DFT results

Within LAK, InRh₂Mn (P4/mmm, #123) (under biaxial strain of -2% in the (001) plane) is found to have a net spin moment of 1.2 μB per atom. Na₂H₁₆SO₁₂ (P1̄, #2) (ε_biax = +2.25% in the (001) plane, all other strains zero) was studied in HSE06+D3, where its theoretical E_gap equals 6.9 eV. PtCsF₆ (R3̄m, #166) (-2% uniaxial strain parallel to [11̄00]) was studied in r2SCAN, where its volume per atom equals 18 Å^3/atom. Within HSE06+BSE, SiH4 (C2/c) (at 6 GPa) is found to have an electron–hole binding energy of the lowest direct excitonic state of 0.613 eV, a lowest bright exciton energy of 5.913 eV, an energy at which optical absorption first reaches 10 per micrometre of 5.852 eV, a spectral reflectance at 589 nm of 12.35 % and a real refractive index (589 nm) of 2.084. InDySe₂ (R3̄m, #166) was studied in PBEsol, where its avg. Fermi velocity vF equals 0.651 10⁵ m/s, its near-EF spin polarization equals -89.97 % and its maximum atom-resolved spin moment equals 4.732 μ_B. Within PBEsol, tetragonal IrTi (+0.8% uniaxial strain parallel to [110]) is found to have a volume per atom of 15 Å^3/atom. Experimentally, unstrained IrTi (P4/mmm) has a volume of 15.21 Å³/atom (diffraction). Within r2SCAN, ordered In₀.₅Al₀.₅Sb (R3m, #160) (under biaxial strain of +1% in the (0001) plane) is found to have a strain perpendicular to the (0001) plane of -0.532 %. Within LDA, pyrite-type lead(IV) oxide is found to have a volume per atom of 13 Å^3/atom. Measurements on PbO2 (P42/mnm) find a volume of 13.88 Å³/atom (diffraction).